tantalum orthoborate (TaBO₄) in #88; PBE; mean atomic volume 8.3 Å3/atom [experimental value: TaBO4 (I41/amd): volume = 8.82 Å³/atom (diffraction)]
CaScFeGa₆ in #216; r²SCAN; mean atomic volume 17.6 Å3/atom